Simulation summary

Formula  Symmetry  System  Method  Remark  Volume [Å³/atom]  measured
cubic Xe  Fm-3m, no. 225  external pressure of 8 GPa  rev-vdW-DF2  -  36  -
orthorhombic SnCd2MgO4  Imm2, no. 44  -  vdW-DF  doubtful: it relaxed to a cell whose proportions differ from the given one's by over 8%  19  -
tetragonal Ga3Ag4InSr2  P-4m2, no. 115  -  r2SCAN  -  23  -
triclinic C10H16O5  P1, no. 1  -  rVV10  -  8  volume = 8.60 Å³/atom (200 K, diffraction)
tetragonal Ba7Sb3N2  I4/mmm, no. 139  external pressure of 3 GPa  PET-OMat-S (machine-learned potential)  -  34  -
trigonal ZrHf3S5Te3  P3m1, no. 156  -  rev-vdW-DF2  -  25  -
Ta3Nb2Fe  Cmmm  no spin  PBEsol  -  16  -
PuRu2Si2  Fmmm  +2.4% biaxial strain in the (001) plane  PBEsol  not the ground state  17  -